Calculated properties

Cd6ZnS7 (cadmium zinc sulfide) (P1, No. 1); PBE0@PBE; computed max. energy gap near E_F 2.898 eV; computed electronic gap between occupied and empty levels 2.898 eV
tetragonal PbTiO3, Sb atom occupying a Ti lattice site, under +2% of biaxial strain in the (001) plane, 1 in 8; HSEsol; computed max. energy gap near E_F 2.435 eV; largest local magnetic moment (spin contribution) 0.362 μB
Cd3Hg2Se2Te3 (Cm, No. 8), neutral antisite Te on the Se sublattice (next to 4 Cd), 30-atom cell; hybrid DFT (HSE06); computed max. energy gap near E_F 0.208 eV; computed electronic gap between occupied and empty levels 0.208 eV
InAl3N4 (indium aluminum nitride) (Pm, No. 6); hybrid DFT (HSE06); computed max. energy gap near E_F 3.212 eV; computed electronic gap between occupied and empty levels 3.212 eV
InAlPAs (R3m), under -1.5% of biaxial strain in the (0001) plane (on the ordered crystal's own axes); vdW-DF-cx; computed max. energy gap near E_F 0.821 eV; computed electronic gap between occupied and empty levels 0.821 eV
LuVS4 (lutetium vanadium sulfide) (I4_1/amd, No. 141), Hf atom occupying a vanadium lattice site, 1 in 6; AM05; computed max. energy gap near E_F 0.643 eV; computed electronic gap between occupied and empty levels 0.000 eV
In3GaP4 (indium gallium phosphide) (Pmm2, No. 25), Pb atom occupying an In lattice site (site 2 of 2), under +1.5% of biaxial strain in the (001) plane, 1 in 12; DFT (r2SCAN); computed max. energy gap near E_F 0.690 eV; computed electronic gap between occupied and empty levels 0.000 eV [experiment: In0.75Ga0.25P (P63mc): band gap = 1.6 eV (nanostructure, 10 K, photoluminescence assigned to band-to-band emission)]
Na2HgO2 (sodium mercury oxide) (I4/mmm, No. 139); r²SCAN+D4; computed max. energy gap near E_F 2.165 eV; computed electronic gap between occupied and empty levels 2.165 eV
BSb (F-43m); HSE06@PBE; computed max. energy gap near E_F 1.224 eV; computed electronic gap between occupied and empty levels 1.224 eV
SnSiO4 (Cmmm, No. 65), N atom occupying an O lattice site (4-fold site), 12.5% N; PBE0@PBE; computed max. energy gap near E_F 3.571 eV; computed electronic gap between occupied and empty levels 3.571 eV; cell spin magnetic moment 1 μB; largest local magnetic moment (spin contribution) 0.316 μB
MoTe2 (molybdenum telluride), Sb atom occupying a Te lattice site in a sheet, 7.14% Sb; DFT (PBEsol) (remark: doubtful: the moment doesn't fit the electron count, so bands are partly filled on this k-mesh); computed max. energy gap near E_F 1.060 eV; computed electronic gap between occupied and empty levels 0.000 eV
GeSiO4 (P21), neutral Si vacancy, 24-atom cell; DFT (PBE); computed max. energy gap near E_F 2.082 eV; computed electronic gap between occupied and empty levels 0.863 eV
Ga2TeSe (P6_3mc, No. 186); PBE0@PBE; computed max. energy gap near E_F 1.516 eV; computed electronic gap between occupied and empty levels 1.516 eV [experiment: GaTe0.5Se0.5 (alloy, monoclinic, C2/m): band gap = 1.8 eV (nanostructure, photoluminescence)]
GeSi5N8 (Pm, No. 6), C atom occupying a N lattice site (site 5 of 8), 1 in 16; HSE06@PBE; computed max. energy gap near E_F 3.082 eV; computed electronic gap between occupied and empty levels 2.016 eV; cell spin magnetic moment 1 μB; largest local magnetic moment (spin contribution) 0.224 μB
TiPBr (P3m1, No. 156), neutral antisite Br on the P sublattice, 27-atom cell; DFT (LDA); computed max. energy gap near E_F 0.662 eV; computed electronic gap between occupied and empty levels 0.000 eV
cubic Cs3AlF6 (Fm-3m); r²SCAN+D4; computed max. energy gap near E_F 7.451 eV; computed electronic gap between occupied and empty levels 7.451 eV
BaSrZrTiO6 (I-4), Hf substituting for Zr, 1 in 4; DFT (PBEsol); computed max. energy gap near E_F 2.481 eV; computed electronic gap between occupied and empty levels 2.481 eV
Ga3AlN4 (gallium aluminum nitride) (P3m1, No. 156), Se atom occupying a N lattice site (site 1 of 4), 1 in 16; DFT (PBE); computed max. energy gap near E_F 1.345 eV; computed electronic gap between occupied and empty levels 0.000 eV [experiment: Al0.25Ga0.75N (alloy, amorphous): optical gap = 4.1 eV (film, from transmission cutoff near 300 nm, UV-visible transmission)]
As2S3 (C2/m), Sn substituting for As (6-fold site), 1 in 12; PBE+D3(BJ) (remark: doubtful: the moment doesn't fit the electron count, so bands are partly filled on this k-mesh); computed max. energy gap near E_F 0.541 eV; computed electronic gap between occupied and empty levels 0.000 eV [experiment: undoped As2S3 (phase not stated): band gap = 2.44 eV]
GeSi2N4 (Pm, No. 6), neutral Ge vacancy (site 1 of 2), 28-atom cell; DFT (PBEsol) (remark: doubtful); computed max. energy gap near E_F 2.854 eV
Ta2S5 (tantalum sulfide) (Pmmn, No. 59); RPBE; computed max. energy gap near E_F 0.683 eV; computed electronic gap between occupied and empty levels 0.683 eV
BaSrTiO4 (barium strontium titanium oxide) (I4mm, No. 107); DFT (PBE); computed max. energy gap near E_F 1.899 eV; computed electronic gap between occupied and empty levels 1.899 eV
GeTiO4 (P-421m); AM05; computed max. energy gap near E_F 1.425 eV; computed electronic gap between occupied and empty levels 1.425 eV
HfSiC2 (Cmc2_1, No. 36), under +1.5% of biaxial strain in the (10-10) plane (on the ordered crystal's own axes); DFT (PBE); computed max. energy gap near E_F 0.972 eV; computed electronic gap between occupied and empty levels 0.972 eV
Hf2ZrS4Se2 (C2/m), As substituting for Se, 16.7% As; revTPSS; computed max. energy gap near E_F 0.389 eV; computed electronic gap between occupied and empty levels 0.000 eV
stishovite (SiO2) (P4_2/mnm, No. 136), Pd atom occupying a Si lattice site, 1 in 8; DFT (LDA); computed max. energy gap near E_F 2.564 eV; computed electronic gap between occupied and empty levels 1.290 eV [experiment: undoped SiO2 (P42/mnm): optical gap = 8.75 eV (single crystal, 290 K, optical absorption threshold)]
HfZrGe2O8 (C2, No. 5); DFT (PBEsol) (remark: doubtful: it relaxed to a cell whose proportions differ from the given one's by over 8%); computed max. energy gap near E_F 4.042 eV; computed electronic gap between occupied and empty levels 4.042 eV
La3ScO6 (lanthanum scandium oxide) (Amm2, No. 38), F atom occupying an O lattice site (next to 5 La, 2 O and 1 Sc), 8.33% F; B3LYP; computed max. energy gap near E_F 4.473 eV; computed electronic gap between occupied and empty levels 0.000 eV; cell spin magnetic moment 1 μB; largest local magnetic moment (spin contribution) 0.100 μB
zinc-blende SiC, B atom occupying a Si lattice site, 1 in 27; DFT (PBEsol); computed max. energy gap near E_F 1.218 eV; computed electronic gap between occupied and empty levels 0.000 eV [experiment: undoped SiC (3C, F-43m): band gap = 2.39 eV (298 K)]
Li3Cl2Br (P3m1, No. 156); DFT (PBE); computed max. energy gap near E_F 5.033 eV; computed electronic gap between occupied and empty levels 5.033 eV
GeSi2 (P3m1); DFT (PBE); computed max. energy gap near E_F 0.596 eV; computed electronic gap between occupied and empty levels 0.596 eV
MgZn3S4 (magnesium zinc sulfide) (P3m1, No. 156), neutral S vacancy (site 1 of 4), under +1% of biaxial strain in the (0001) plane, 32-atom cell; HSE06@PBE; computed max. energy gap near E_F 2.341 eV; computed electronic gap between occupied and empty levels 2.341 eV [experiment: Zn0.75Mg0.25S (alloy, P63mc): band gap = 3.95 eV (film, 300 K, optical transmission)]